Simulation summary

DFT-PBEsol run on α-GeTe (space group R3m), at 4.5 GPa finished: VRH shear modulus G = 48.05 GPa, VRH Young's modulus = 116.7 GPa, elastic stiffness c11 = 140.0 GPa, elastic stiffness c12 = 27.09 GPa, elastic stiffness c13 = 47.19 GPa, elastic stiffness c33 = 94.25 GPa; vs measured: GeTe (R3m) at ambient pressure: shear modulus = 23.4 GPa (ultrasonic pulse-echo time of flight), Young's modulus = 50.9 GPa (resonant ultrasound spectroscopy at room temperature)
DFT-PBE run on zinc-blende ZnSe (space group F-43m), at 2 GPa finished: VRH shear modulus G = 27.24 GPa, VRH Young's modulus = 71.74 GPa, elastic stiffness c11 = 87.68 GPa, elastic stiffness c12 = 54.10 GPa, elastic stiffness c44 = 37.68 GPa; vs measured: ZnSe (F-43m) at ambient pressure: shear modulus = 28.9 GPa (polycrystal, ultrasonic pulse-echo overlap); ZnSe (cubic ZnS structure, F-43m) at ambient pressure: C12 = 48.8 GPa; ZnSe (cubic, F-43m) at ambient pressure: C11 = 85 GPa (single crystal, 298 K), C44 = 44.05 GPa (single crystal, 298 K, constant E); ZnSe (zincblende, F-43m) at ambient pressure: Young's modulus = 67 GPa
PET-OMAD-S (machine-learned potential) run on ZnCdTe2 (space group P-4m2) finished: VRH shear modulus G = 18.10 GPa, VRH Young's modulus = 47.55 GPa, maximum zone-centre vibrational frequency of the computational cell = 173.5 cm^-1, ΔE_mix vs. F-43m CdTe and F-43m ZnTe = 10.37 meV/atom, ν (Hill average) = 0.313, longitudinal sound velocity vl (polycrystalline) = 3.389 km s⁻¹
PET-OMat-S (machine-learned potential) run on YS (space group Fm-3m), on the lattice of YSe finished: VRH shear modulus G = 18.57 GPa, VRH Young's modulus = 49.47 GPa, elastic stiffness c11 = 109.6 GPa, elastic stiffness c12 = 18.70 GPa, elastic stiffness c44 = 9.17 GPa, ν (Hill average) = 0.332; vs measured: unstrained YS (Fm-3m): shear modulus = 48.88 GPa (single crystal, isotropic average of ultrasonic single-crystal elastic constants), Young's modulus = 125.5 GPa (single crystal, isotropic average of ultrasonic single-crystal elastic constants), C11 = 250 GPa, C12 = 20 GPa, C44 = 30 GPa; unstrained YS (NaCl type, Fm-3m): Poisson's ratio = 0.284 (polycrystal)